At the PBE0 level, In2GaAs3 [Imm2] (+2% biaxial strain in the (001) plane) (remark: doubtful: the step to a band edge, which was taken from another method's bands, may not hold here) shows a theoretical bandgap of 0.62 eV.

According to SCAN, Ge6SeTe5 [Cm] (+2% (001) biaxial strain) has a strain-induced change in total energy of 4.083 meV per atom and an average in-plane stress (σ_xx + σ_yy)/2 (tensile > 0) of 1.257 GPa.

At the DFT-PBEsol level, ScTaH2 [Pmmm] (-0.75% (001) biaxial strain) shows an atomic volume of 11.1 Å³/atom.

In the lab, unstrained GaP (F-43m) shows a bulk modulus of 89.3 GPa. At the DFT-r2SCAN level, GaP [F-43m] (constrained to the GaAs lattice) shows an incompressibility of 49 GPa.

At the DFT-PBEsol level, Zn5S2Se2Te [I4mm] shows a theoretical density of 5.753 g cm⁻³, a mean distance to the closest neighbouring atom of 2.421 Å, an a of 3.566 Å, a c of 30.72 Å and an avg. 1NN shell distance (Zn site) of 2.701 Å.

At the DFT-PBEsol level, LuNi5 [P6/mmm] (+1% strain applied along the [1-100] axis) shows an electronic density of states near the Fermi level (within about 0.2 eV) of 1.055 states/eV per atom, a spin polarization around the Fermi energy of -34.75 % and a maximum atom-resolved spin moment of 0.379 μ_B.

Experiment gives Al0.75Ga0.25N (alloy, wurtzite, P63mc) a band gap of 5.25 eV (film, 300 K, deep-UV photoluminescence). According to revPBE, GaAl3N4 [P-43m] (+1% (001) biaxial strain) has a theoretical bandgap of 3.34 eV.

At the PET-OMat-S (machine-learned potential) level, CdZn3SeSTe2 [Cm] shows an atomic volume of 27.1 Å³/atom.

In the lab, unstrained Zn3P2 (P42/nmc) shows a volume of 18.59 Å³/atom (diffraction). At the PET-MAD-S 1.6+D3(BJ) (machine-learned potential) level, Zn3P2 [Ia-3] (+1% (001) biaxial strain) shows an atomic volume of 18.0 Å³/atom.

According to PBE+D3(BJ), Hf3SnO8 [P-3m1] has a theoretical density of 7.807 g cm⁻³, a mean distance to the closest neighbouring atom of 2.103 Å, an a of 3.226 Å, a c of 18.46 Å and a ⟨d⟩ from the O site to its 3 NNs of 2.103 Å.

At the MACE-MPA-0 (machine-learned potential) level, Ba4Zr3SnO12 [Im-3m] shows a lowest optical-branch frequency at the BZ center (negative for an imaginary mode) of 62.36 cm⁻¹.

As measured, unstrained LuF3 (Pnma) has a highest zone-centre phonon of 528 cm⁻¹ (295 K, polarized Raman). According to DFT-PBE, LuF3 [P-3m1] (+2.4% biaxial strain in the (0001) plane, other dimensions held) (remark: without LO-TO splitting) has a top zone-centre optical mode of 424 cm⁻¹.

At the PET-OMAD-S (machine-learned potential) level, W2MoO9 [Cmmm] (+1% (010) biaxial strain) shows a strain-induced change in total energy of 4.257 meV per atom and an average in-plane stress (σ_xx + σ_yy)/2 (tensile > 0) of 4.476 GPa.

According to MACE-MPA-0 (machine-learned potential), Sc2GaN3 [P-3m1] (-0.75% (0001) biaxial strain) has a lowest optical-branch frequency at the BZ center (negative for an imaginary mode) of 107.7 cm⁻¹.

At the DFT-PBE level, Hf3ZrN4 [I4/mmm] (+1.2% (110) biaxial strain) shows an electronic density of states near the Fermi level (within about 0.2 eV) of 0.318 states/eV per atom, a strain-induced change in total energy of 5.056 meV per atom and an average in-plane stress (σ_xx + σ_yy)/2 (tensile > 0) of 5.828 GPa.

According to DFT-PBEsol, SiC [R3m] (at 6 GPa) has an electronic density of states near the Fermi level (within about 0.2 eV) of 0.154 states/eV per atom.